## Al2NCl in No. 31
DFT-LDA results
mean atomic volume: 16.1 Å³/atom

## PtNiGe in No. 6, uniaxial [001] strain of +2%
SevenNet-0 (machine-learned potential) results
remark: doubtful: it relaxed to a cell whose proportions differ from the given one's by over 8%
mean atomic volume: 14.3 Å³/atom

## rock salt TaC in No. 225
LAK results
mean atomic volume: 11.3 Å³/atom
measured: volume = 11.04 Å³/atom (diffraction)

## Ag2NiFeF7 in No. 74
PBE+U results
mean atomic volume: 13.8 Å³/atom

## CaPbTi2O6 in No. 38
MACE-MPA-0 (machine-learned potential) results
mean atomic volume: 13.5 Å³/atom

## Ba2ZrTiO6 in No. 123, under biaxial strain of -2.4% in the (110) plane
rigid-ion Morse (force field) results
mean atomic volume: 13.4 Å³/atom

## Pt3SSe5 in No. 156, under biaxial strain of +3% in the (0001) plane
rev-vdW-DF2 results
mean atomic volume: 20.4 Å³/atom

## ordered AlP0.25As0.75 in No. 25, under biaxial strain of +1.5% in the (001) plane
r²SCAN results
mean atomic volume: 22.6 Å³/atom

## IrPt3Si4 in Pm, +2.4% biaxial strain in the (010) plane
r²SCAN results
mean atomic volume: 15.1 Å³/atom

## WMoSTe3 in P3m1
rev-vdW-DF2 results
mean atomic volume: 23.3 Å³/atom

## ordered GaP0.4As0.6 in No. 160
GFN1-xTB (tight binding) results
mean atomic volume: 23.4 Å³/atom

## BaSrMgReO6 in No. 216
PET-OMat-S (machine-learned potential) results
mean atomic volume: 13.2 Å³/atom

## LiAu3 in No. 139, under biaxial strain of +0.75% in the (001) plane
PET-MAD-S 1.6 (machine-learned potential) results
mean atomic volume: 16.7 Å³/atom
measured: unstrained LiAu3 (Pm-3m): volume = 15.68 Å³/atom (diffraction)

## Ge3Sn3N8 in Pm
GGA-PBE results
mean atomic volume: 14.6 Å³/atom

## V2WMoTe8 in Pmm2
rev-vdW-DF2 results
mean atomic volume: 24.9 Å³/atom

## FeMn2CSn in No. 123
GGA-PBE results
mean atomic volume: 11.7 Å³/atom

## Bi in No. 194
DFT-LDA results
mean atomic volume: 29.3 Å³/atom
measured: Bi (R-3m): volume = 35.39 Å³/atom (diffraction)

## CoSb3 in No. 204
r²SCAN results
mean atomic volume: 23.2 Å³/atom
measured: volume = 23.05 Å³/atom (diffraction)

## SiH4 in No. 63
DFT-LDA results
mean atomic volume: 6.7 Å³/atom

## GaScO3 in No. 148, uniaxial [11-20] strain of +0.75%
GGA-PBEsol results
mean atomic volume: 10.7 Å³/atom

## Sm2CrGa8 in No. 123
GGA-PBE results
mean atomic volume: 19.6 Å³/atom

## Li2Au3Cl6 in No. 12, P = 3 GPa
GGA-PBE results
mean atomic volume: 21.0 Å³/atom

## Cs2SnGeI6 in No. 83, uniaxial [100] strain of -1%
PET-OMAD-S (machine-learned potential) results
mean atomic volume: 42.2 Å³/atom

## TiPtSiGe in No. 31, uniaxial [100] strain of +2%
PET-OMat-S (machine-learned potential) results
mean atomic volume: 16.3 Å³/atom

## BaCuSeF in P4/nmm
DFT-LDA results
mean atomic volume: 19.1 Å³/atom

## GaAlNP in No. 156, uniaxial [11-20] strain of -1%
MACE-MPA-0+D3(BJ) (machine-learned potential) results
mean atomic volume: 15.2 Å³/atom

## ScZnInO4 in No. 160, under biaxial strain of +1.5% in the (11-20) plane
r²SCAN results
mean atomic volume: 12.9 Å³/atom

## Ba3Al3SiGe2 in No. 155, under biaxial strain of +1.5% in the (0001) plane
GGA-PBE results
mean atomic volume: 29.1 Å³/atom

## ordered Ta0.5Nb0.5Co2 in No. 216
GGA-PBEsol results
mean atomic volume: 12.2 Å³/atom

## NiCuAl5 in Cm
r²SCAN results
mean atomic volume: 14.3 Å³/atom

## ordered W0.375Mo0.625N in No. 187, P = 2 GPa
GGA-PBEsol results
mean atomic volume: 9.8 Å³/atom

## InGaS2 in R3m
PET-OMat-S+D3(BJ) (machine-learned potential) results
mean atomic volume: 23.8 Å³/atom